compound; symmetry; case; method; result; experiment
Nb3Te2; I4/mmm; -1.5% uniaxial strain along [110]; r2SCAN+D3(BJ); "lattice constant a 3.470 Å; unit-cell parameter c 18.30 Å; density 8.050 g cm⁻³; mean nearest-neighbor separation 2.852 Å; shortest Nb–X distance (X in the first shell) 2.850 Å; longest Nb–X distance (X = first-shell neighbor) 3.020 Å"; -
C16H11ClO; P1; -; r2SCAN+D3(BJ); "lattice constant a 3.826 Å; b-axis length 6.416 Å; unit-cell parameter c 12.08 Å; density 1.472 g cm⁻³; mean nearest-neighbor separation 1.168 Å; shortest Cl–X distance (X in the first shell) 1.735 Å"; a = 3.865, b = 6.523, c = 12.17 Å (single crystal, 100 K, single-crystal X-ray diffraction, on the paper's own axes)
MgCdZn4Te6; P3m1; -; hybrid DFT (HSE06); "lattice constant a 4.424 Å; unit-cell parameter c 21.80 Å; density 5.230 g cm⁻³; mean nearest-neighbor separation 2.684 Å"; -
BaZn2Al; Cmcm; -; DFT (PBEsol); "lattice constant a 4.254 Å; b-axis length 12.44 Å; unit-cell parameter c 7.151 Å; density 5.180 g cm⁻³; mean nearest-neighbor separation 2.774 Å"; -
tiemannite (mercury selenide); -; -; DFT (r2SCAN); "lattice constant a 6.193 Å; density 7.817 g cm⁻³; mean nearest-neighbor separation 2.682 Å; shortest Hg–X distance (X in the first shell) 2.682 Å; longest Hg–X distance (X = first-shell neighbor) 2.682 Å"; a = 6.084 Å (cubic), density 8.26 g/cm³ (tiemannite, given as specific gravity of mineral)
Ni3In2Bi; P6/mmm; -; DFT (r2SCAN); "lattice constant a 5.307 Å; unit-cell parameter c 4.350 Å; density 9.621 g cm⁻³; mean nearest-neighbor separation 2.656 Å; shortest Bi–X distance (X in the first shell) 2.654 Å; longest Bi–X distance (X = first-shell neighbor) 2.654 Å"; -
Cs2Tl3I2Br3; C2/m; -; hybrid DFT (HSE06); "lattice constant a 18.08 Å; b-axis length 4.958 Å; unit-cell parameter c 12.82 Å; density 4.898 g cm⁻³; mean nearest-neighbor separation 3.415 Å; lattice parameter β (conventional cell) 125.9 °"; -
CuMoO4 (copper molybdate); C2/c; -; rVV10; "lattice constant a 6.561 Å; b-axis length 12.67 Å; unit-cell parameter c 4.770 Å; density 5.097 g cm⁻³; mean nearest-neighbor separation 1.848 Å; lattice parameter β (conventional cell) 132.7 °"; -
LaZn2GeC; Cmcm; -; DFT (r2SCAN); "lattice constant a 3.950 Å; b-axis length 12.16 Å; unit-cell parameter c 7.298 Å; density 6.711 g cm⁻³; mean nearest-neighbor separation 2.243 Å; shortest C–X distance (X in the first shell) 1.965 Å"; -
Co5Pd3; R3m; pressurized to 5 GPa; DFT (r2SCAN); "lattice constant a 2.606 Å; unit-cell parameter c 50.14 Å; density 10.37 g cm⁻³; mean nearest-neighbor separation 2.515 Å; shortest Co–X distance (X in the first shell) 2.428 Å; longest Co–X distance (X = first-shell neighbor) 2.632 Å"; -
NiCuAl; Imma; pressurized to 4.5 GPa; DFT (r2SCAN); "lattice constant a 4.556 Å; b-axis length 4.786 Å; unit-cell parameter c 6.579 Å; density 6.908 g cm⁻³; mean nearest-neighbor separation 2.439 Å; shortest Ni–X distance (X in the first shell) 2.331 Å"; -
C15 ZrCo2; -; -; DFT (r2SCAN); "lattice constant a 6.840 Å; density 8.679 g cm⁻³; mean nearest-neighbor separation 2.558 Å; shortest Co–X distance (X in the first shell) 2.418 Å; longest Co–X distance (X = first-shell neighbor) 2.418 Å"; a = 6.933 Å (diffraction), density 8.46 g/cm³
Sr3V2Se7; I4/mmm; pressurized to 3 GPa; DFT (PBEsol); "lattice constant a 4.659 Å; unit-cell parameter c 25.78 Å; density 5.446 g cm⁻³; mean nearest-neighbor separation 2.588 Å; shortest V–X distance (X in the first shell) 2.359 Å; longest V–X distance (X = first-shell neighbor) 2.423 Å"; -
BeHg3SeTe3; Amm2; pressurized to 2 GPa; DFT (r2SCAN); "lattice constant a 4.336 Å; b-axis length 8.721 Å; unit-cell parameter c 12.41 Å; density 7.593 g cm⁻³; mean nearest-neighbor separation 2.549 Å; shortest Be–X distance (X in the first shell) 2.430 Å"; -
Hf5Al4; P63/mcm; -; DFT (r2SCAN); "lattice constant a 8.300 Å; unit-cell parameter c 5.763 Å; density 9.661 g cm⁻³; mean nearest-neighbor separation 2.819 Å"; -
Mg2CuGaSe4; I-4; pressurized to 6 GPa; hybrid DFT (HSE06); "lattice constant a 5.621 Å; unit-cell parameter c 11.21 Å; density 4.668 g cm⁻³; mean nearest-neighbor separation 2.402 Å; shortest Mg–X distance (X in the first shell) 2.485 Å; longest Mg–X distance (X = first-shell neighbor) 2.502 Å"; -